r2SCAN run on cubic Lu₃TaN₄ (No. 221) finished: cell volume per atom = 12.3 Å³ per atom
PBE run on orthorhombic YPtSi₂ (No. 71) finished: mass density = 7.78 g/cm3, energy relative to competing phases = -8 meV atom⁻¹, cohesive energy = 5.70 eV per atom, total density of states (TDOS) at E_F = 0.28 per eV per atom
r2SCAN run on orthorhombic CdP₂ (cadmium diphosphide) (No. 33) finished: calculated direct gap E_g^dir = 1.92 eV; vs expt.: CdP2 (P43212): band gap = 2.02 eV (single crystal, 293 K)
r²SCAN+rVV10 run on Ag2SnTe2 (P-3m1) finished: cell volume per atom = 27.1 Å³ per atom
r²SCAN+rVV10 run on orthorhombic Li₂MnSe₂ (No. 31) finished: mass density = 3.62 g/cm3, energy relative to competing phases = 31 meV atom⁻¹, cohesive energy = 3.62 eV per atom
HSE06 run on orthorhombic Na₄NiO₄ (No. 63) finished: E_g^HSE06 = 1.93 eV
PBE run on hexagonal SrCdSn (No. 189) finished: net spin moment = 0.00 μB per atom
PBE run on orthorhombic Sb₂O₃ (antimony(III) oxide) (No. 62) finished: formation energy from the elements = -1.28 eV per atom; vs expt.: Sb2O3 (phase not stated): formation enthalpy = -690.2 kJ/mol (298 K)
r²SCAN+U fit to orders run on monoclinic LiAlV₄O₆ (No. 12), transition: Néel finished: Weiss constant from a fit to ordered spin states = -1878 K, magnon bandwidth from energy mapping = 240 meV, spin-wave speed c from a spin model fitted to the energies of magnetic orderings = 71.6 km s⁻¹
r2SCAN run on monoclinic LaY₃S₆ (No. 11) finished: incompressibility = 75 GPa
r2SCAN run on monoclinic Na₂Mg(N₃)₄ (No. 10) finished: calculated band-gap energy = 3.82 eV
r²SCANh run on monoclinic NaGdTiGeO₆ (No. 7) finished: calculated direct gap E_g^dir = 4.47 eV, mass density = 6.23 g/cm3
r2SCAN run on hexagonal LaNi₃Al₂ (No. 191) finished: cell volume per atom = 15.6 Å³ per atom
optB86b-vdW run on rhombohedral Pt₂Te₃ (No. 166) finished: cell volume per atom = 24.1 Å³ per atom; vs expt.: volume = 23.54 Å³/atom (diffraction)
r2SCAN run on monoclinic LaPt₂Sn₂ (No. 11) finished: cell volume per atom = 22.8 Å³ per atom
r2SCAN run on monoclinic Rb₂Co₃As₂O₉ (No. 5) finished: net spin moment = 0.00 μB per atom
PBE run on cubic Fe₅Ir₃ (No. 229) finished: cell volume per atom = 13.1 Å³ per atom
PBE run on tetragonal LaPdAsO (No. 129) finished: cell volume per atom = 18.9 Å³ per atom
PBE run on orthorhombic Cs₂MoO₂Cl₄ (No. 44) finished: net spin moment = 0.00 μB per atom
r²SCAN+U fit to orders run on rhombohedral NaMnF₃ (sodium manganese trifluoride) (No. 160), transition: Néel finished: Weiss constant from a fit to ordered spin states = -115 K; vs expt.: NaMnF3 (Pnma): Curie-Weiss temperature = -117 K
r²SCAN+U run on monoclinic CaMn₃O₆ (No. 15) finished: maximum magnetic moment on an individual atom = 3.30 μB, net magnetization = 0.00 T, E(lowest non-FM order) − E(FM) = -25.1 meV per magnetic atom
r²SCAN+U run on orthorhombic Rb₂MgCrF₆ (No. 36) finished: mass density = 4.22 g/cm3, energy relative to competing phases = 31 meV atom⁻¹
HSE06 run on NaSe (P-6m2) finished: calculated direct gap E_g^dir = 1.53 eV
r2SCAN run on NaBiSnS4 (Pnma) finished: mass density = 4.83 g/cm3, energy relative to competing phases = 29 meV atom⁻¹, cohesive energy = 3.32 eV per atom
r2SCAN run on orthorhombic Ac₂Ni₂Sn (No. 71) finished: cell volume per atom = 24.4 Å³ per atom
r²SCAN+rVV10 run on hexagonal LaPtAs (No. 187) finished: net spin moment = 0.00 μB per atom
r²SCAN+U run on Cs7V2F11 (P-6) finished: mass density = 4.32 g/cm3, energy relative to competing phases = 211 meV atom⁻¹
r²SCAN+U run on monoclinic Li₂Co₂(PO₄)(P₂O₇) (No. 8) finished: cell volume per atom = 10.7 Å³ per atom
r2SCAN run on tetragonal LaLu₂Y₂S₅ (No. 139) finished: mass density = 6.43 g/cm3, energy relative to competing phases = 51 meV atom⁻¹, cohesive energy = 5.74 eV per atom, total density of states (TDOS) at E_F = 0.47 per eV per atom
r2SCAN run on tetragonal CsSn (No. 137), no spin finished: formation energy from the elements = -0.41 eV per atom
PBEsol run on cubic YbOCl (ytterbium oxychloride) (No. 198) finished: Hubbard-I f-to-conduction-band excitation energy = 7.8 eV
r²SCAN+rVV10 run on orthorhombic ordered Hg₀.₅Cd₀.₅Te (No. 31) finished: incompressibility = 29 GPa